DFT results

| formula | space group | case | experiment | theory | remark | result |
|---|---|---|---|---|---|---|
| HgZnSTe | P3m1 | neutral Te vacancy defect (site 3 of 3), supercell of 36 atoms | - | r2SCAN | - | mean radial displacement of the defect's first coordination shell (positive outward) -0.446 Å; largest displacement of a host atom 0.767 Å |
| Sc4PBi3 | Cmmm | - | - | r2SCAN | - | lattice parameter a 8.326 Å; unit-cell parameter b 11.69 Å; lattice parameter c 4.101 Å; ρ_calc 6.970 g/cc; average nearest-neighbor distance 2.842 Å; mean bond length at the P site for 6-fold coordination 2.771 Å |
| Na6AsBi | P-6m2 | - | - | r2SCAN | - | formation energy per atom -0.51 eV atom⁻¹ |
| Sc3ZrSn2 | P-4m2 | neutral Sc-on-Zr antisite, 24-atom cell, from the pure elements | - | r2SCAN | - | E_form -0.25 eV |
| ZrPtGe | P6_3mc | (11-20)-oriented surface, slab thickness = 6.4 Å | - | r2SCAN | - | DOS within ~0.2 eV of EF 0.739 states/eV per atom |
| 1T-palladium diselenide | - | (11-20)-oriented surface, slab thickness = 3.8 Å | bulk PdSe2 (layered pentagonal, Pbca): band gap 0.5 eV (optical transmission and reflection) | HISS | doubtful | calculated electronic band gap 0.28 eV |
| La3Pd8Cu | Cm | neutral La vacancy defect (next to 1 Cu, 3 La and 12 Pd), supercell of 36 atoms | - | r²SCAN+SOC | - | DOS within ~0.4 eV of EF 0.439 states/eV per atom |
| lithium hexahydridoplatinate(IV) | Fm-3m | In at the Pt position, 1-in-8 replacement | - | BEEF-vdW | doubtful: it includes the strain energy of another functional's geometry | substitutional energy 5.83 eV |